DFT results

DFT-r2SCAN gives Pt$_{3}$In$_{2}$ (No. 51) a calculated energy band gap of 0.00 eV. As measured, Pt3In2 (P63/mmc) has a band gap of 0 eV (a metal, no gap). DFT-HSE06 predicts that Zn$_{7}$CoSe$_{8}$ (No. 216) has a calculated energy band gap of 2.59 eV. DFT-r2SCAN predicts that PdSn$_{2}$ (No. 205) has a calculated energy band gap of 0.00 eV. As measured, PdSn2 (phase not stated) has a band gap of 0 eV (a metal, no gap). r2SCAN+rVV10 gives AsI3 (R-3) a calculated energy band gap of 2.34 eV. Experiment gives it a band gap of 2.31 eV (90 K, indirect, optical absorption). DFT-r2SCAN predicts that TiO$_{2}$ (No. 63) has a calculated energy band gap of 2.73 eV. As measured, TiO2 (TiO2(B)) has a band gap of 3.0 eV (n-type). DFT-r2SCAN predicts that Sr$_{5}$LaV$_{2}$O$_{7}$N$_{3}$ (No. 4) has a calculated energy band gap of 1.27 eV. DFT-r2SCAN predicts that ordered AgGa$_{1.5}$Al$_{0.5}$O$_{4}$H (No. 6) has a calculated energy band gap of 2.13 eV. DFT-HSE06 gives TiSnSeS2 (Pnma) a calculated energy band gap of 0.55 eV. DFT-HSE06 gives CaSi(BO3)2 (R-3) a calculated energy band gap of 7.86 eV. DFT-HSE06 predicts that tetragonal rutile SnO$_{2}$ has a calculated energy band gap of 2.82 eV. Experimentally, it has a band gap of 3.8 eV (rutile, powder, UV-vis-NIR diffuse reflectance). DFT-HSE06 gives NaSn$_{2}$O$_{3}$(OH)$_{3}$ (No. 8) a calculated energy band gap of 4.51 eV. DFT-HSE06 gives Y2Si2O7 (P41212) a calculated energy band gap of 6.97 eV. GW (G0W0@r2SCAN) predicts that CaTi2O5 (P1) (start: r²SCAN) has a calculated energy band gap of 3.62 eV. DFT-r2SCAN predicts that W$_{4}$Co$_{4}$B$_{3}$C (No. 6) has a calculated energy band gap of 0.00 eV. r2SCAN+rVV10 gives CsRb5Mg5Br2Cl14 (Cmc21) a calculated energy band gap of 5.48 eV. r2SCAN+rVV10 predicts that Y$_{2}$Bi$_{4}$S$_{9}$ (No. 12) has a calculated energy band gap of 1.90 eV. DFT-r2SCAN gives YBiO$_{3}$ (No. 148) a calculated energy band gap of 3.52 eV. In the lab, YBiO3 (defective fluorite-type cubic, Fm-3m) shows a smallest direct gap of 3.6 eV (film, spectroscopic ellipsometry and optical transmission). DD-r2SCANH with spin-orbit coupling predicts that ordered RuGe$_{0.25}$Si$_{0.75}$ (No. 146) has a calculated energy band gap of 0.28 eV. DFT-r2SCAN gives Fe14Si4Te5 (Cmmm) a calculated energy band gap of 0.00 eV. DFT-HSE06 predicts that BaSrZrNbO$_{6}$ (No. 148) has a calculated energy band gap of 2.03 eV. DFT-HSE06 gives TaTe2 (I4/mmm) a calculated energy band gap of 0.00 eV. When TaTe2 (C2/m) is measured, the band gap is 0 eV (metallic, no gap). DFT-HSE06 predicts that (NH$_{4}$)$_{2}$Cd(NH$_{3}$)$_{2}$(C$_{2}$O$_{4}$)Cl$_{2}$ (No. 2) has a calculated energy band gap of 4.94 eV. G0W0 with spin-orbit coupling gives Ba3SiO5 (I4/mcm) a calculated energy band gap of 5.70 eV. DFT-HSE06 gives ordered Mg$_{0.4}$Cd$_{0.2}$Zn$_{0.4}$Se (No. 44) a calculated energy band gap of 2.45 eV.